Computed values

HSE gives PbSi<sub>5</sub>Ge<sub>6</sub> (space group P3m1) (P = 0.5 GPa) a calculated band gap of 0.0 eV. HSE predicts that PbZnS<sub>2</sub> (space group I-42d) (remark: doubtful: it relaxed to a cell whose proportions differ from the given one's by over 8%) has a calculated minimum direct band gap of 2.295 eV and a direction-averaged hole mass m<sub>h</sub> (harmonic mean) of 0.752 m₀. GGA-PBEsol predicts that CoAu<sub>5</sub>In<sub>2</sub>Bi<sub>2</sub> (space group P3m1) (remark: doubtful) has a density of electronic states g(E) within roughly 0.2 eV on either side of the Fermi level of 0.477 states/eV per atom. HSEsol gives V15Co (space group Cmmm) a density of electronic states g(E) within roughly 0.4 eV on either side of the Fermi level of 1.052 states/eV per atom. PET-OMat-S (machine-learned potential) gives Sr<sub>4</sub>Ca<sub>2</sub>SnGeS<sub>8</sub> (space group C2/m) a G<sub>VRH</sub> of 32.97 GPa, a Young's modulus (Voigt–Reuss–Hill average) of 81.82 GPa, a Poisson's ratio from the Hill-averaged bulk and shear moduli of 0.241, a longitudinal sound speed in the polycrystalline material of 5.204 km s⁻¹, a shear sound speed (polycrystalline) of 3.042 km s⁻¹ and a Debye temperature from elastic wave velocities of 340.8 K. DFT-LDA gives Fe<sub>2</sub>Si (space group P-3m1) (spins antiparallel between neighbouring (11-20) planes) (remark: doubtful: a label or description may not fit the structure that was computed) a maximum local spin moment of 2.332 Bohr magnetons and an energy relative to the ferromagnetically initialized state of 39.05 meV per Fe atom. PBEsol+DMFT predicts that BaSrCo<sub>4</sub>P<sub>8</sub> (space group P4/mmm) (+3% (001) biaxial strain, out-of-plane dimension fixed) has a max. long-lived d moment (PM state) of 0.217 Bohr magnetons, a highest instantaneous on-site magnetic moment of the d electrons of 1.381 Bohr magnetons and a quasi-particle mass in units of the bare band mass of 1.323. r²SCAN gives CsRb2CoO4 (space group I-4m2) a net magnetization of 0.5 μB per atom. r²SCAN predicts that CuAuBi<sub>2</sub>Te<sub>6</sub> (space group Cm) (uniaxial strain ε = +2.4% along [001]) has a total energy per atom referenced to zero strain of 2.855 meV/atom and a tension-positive uniaxial stress of 1.107 GPa. rVV10 gives C<sub>4</sub>H<sub>10</sub>N<sub>2</sub>O<sub>2</sub> (space group Pnma) (ε<sub>biax</sub> = -0.8% in the (100) plane) a calculated band gap of 4.2 eV. r²SCAN gives In5P4Sb (space group I-4m2) (+1.5% uniaxial strain along [001]) a calculated band gap of 0.4 eV. GGA-PBEsol gives InGaBi<sub>2</sub> (space group C2/m) (ε<sub>biax</sub> = +2.4% in the (001) plane) a volume of 28 Å3/atom. DFT-LDA predicts that MnIr<sub>3</sub> (space group Pm-3m) has a density of electronic states g(E) within roughly 0.2 eV on either side of the Fermi level of 0.900 states/eV per atom, an avg. Fermi velocity v<sub>F</sub> of 4.703 10⁵ m/s, a spin polarization around the Fermi energy of 32.55 % and a maximum local spin moment of 2.071 Bohr magnetons. r2SCAN+rVV10 predicts that CrMn2I6 (space group C2/m) (-0.5% biaxial strain in the (001) plane) has a maximum local spin moment of 4.476 Bohr magnetons, a total energy per atom referenced to zero strain of 0.370 meV/atom and a mean in-plane stress (negative in compression) of -0.322 GPa. r²SCAN predicts that Ba2RuMgN (space group P4/mmm) has a density of electronic states g(E) within roughly 0.2 eV on either side of the Fermi level of 0.554 states/eV per atom, a G<sub>VRH</sub> of 25.37 GPa, a Young's modulus (Voigt–Reuss–Hill average) of 65.50 GPa, a C11 of 87.11 GPa, a C12 of 5.65 GPa and a C13 of 27.59 GPa. HSE predicts that Ta<sub>2</sub>VO<sub>6</sub> (space group P4<sub>2</sub>/mnm) (ε<sub>biax</sub> = +1% in the (100) plane) (remark: not the ground state) has a calculated band gap of 1.4 eV. GGA-PBEsol predicts that Zr<sub>2</sub>Ta<sub>2</sub>NbCo (space group C2/m) has a volume of 18 Å3/atom. CAM-B3LYP gives PbTiSe<sub>3</sub> (space group Amm2) a calculated minimum direct band gap of 3.765 eV. GGA-PBEsol predicts that CdSnSeTe (space group I-4m2) (fixed SnPbSeTe cell) has a density of electronic states g(E) within roughly 0.2 eV on either side of the Fermi level of 0.237 states/eV per atom. r²SCAN predicts that In<sub>2</sub>Ga<sub>3</sub>Al<sub>3</sub>As<sub>8</sub> (space group P3m1) (P3m1 ordering, 0% unlike pairs) has a volume of 24 Å3/atom. DFT-LDA predicts that Sb<sub>10</sub>Te<sub>3</sub> (space group R-3m) has a density of electronic states g(E) within roughly 0.4 eV on either side of the Fermi level of 0.181 states/eV per atom. r²SCAN gives W2FePt9 (space group P4/mmm) a density of electronic states g(E) within roughly 0.4 eV on either side of the Fermi level of 0.812 states/eV per atom, a spin polarization around the Fermi energy of -49.93 %, a G<sub>VRH</sub> of 90.60 GPa, a Young's modulus (Voigt–Reuss–Hill average) of 244.7 GPa, a C11 of 362.4 GPa and a C12 of 233.6 GPa. EAM (force field) gives Fe<sub>3</sub>Pt<sub>2</sub> (space group P-3m1) (remark: without LO-TO splitting) an ω<sub>max</sub>(Γ) of 282 cm^-1. GGA-PBEsol predicts that Zn4S2SeTe (space group C2) (remark: doubtful: it relaxed to a cell whose proportions differ from the given one's by over 8%) has a total-energy difference E − E(ordered I-42m) of -11.49 meV/atom. SCAN0 gives NaInO2 (space group I-42d) a calculated minimum direct band gap of 3.807 eV. Experimentally, NaInO2 (R-3m) has an optical gap of 3.85 eV (from a Tauc plot, at an unstated temperature, by diffuse reflectance, on a powder). r2SCAN+D3(BJ) gives BiSb<sub>5</sub>Se<sub>6</sub>Te<sub>3</sub> (space group P3m1) a conduction-band effective mass of 0.12 m₀. HLE16 gives Mo<sub>2</sub>SSe<sub>2</sub>Te (space group P3m1) (+3% (0001) biaxial strain, out-of-plane dimension fixed) (remark: doubtful: the gap is so narrow that the bands may be crossed or inverted) a calculated band gap of 0.0 eV. r²SCAN predicts that Pt<sub>3</sub>O<sub>4</sub> (space group Pm-3n) (uniaxial strain ε = -1.5% along [001]) has a calculated band gap of 0.0 eV. r²SCAN predicts that alpha-NbO2 (space group I41/a) has a lowest q = 0 optical phonon frequency ν<sub>opt</sub> (minus sign if imaginary) of 72.17 cm^-1. vdW-DF2 predicts that CuNi<sub>2</sub>In<sub>2</sub> (space group P-3m1) (fixed CuAu<sub>2</sub>In<sub>2</sub> cell) has a density of electronic states g(E) within roughly 0.2 eV on either side of the Fermi level of 0.660 states/eV per atom. GGA-PBEsol predicts that W<sub>2</sub>Si (space group P-31m) has a density of electronic states g(E) within roughly 0.2 eV on either side of the Fermi level of 0.408 states/eV per atom. PET-OMat-S (machine-learned potential) predicts that Cu<sub>2</sub>In (space group Pnma) has a volume of 15 Å3/atom.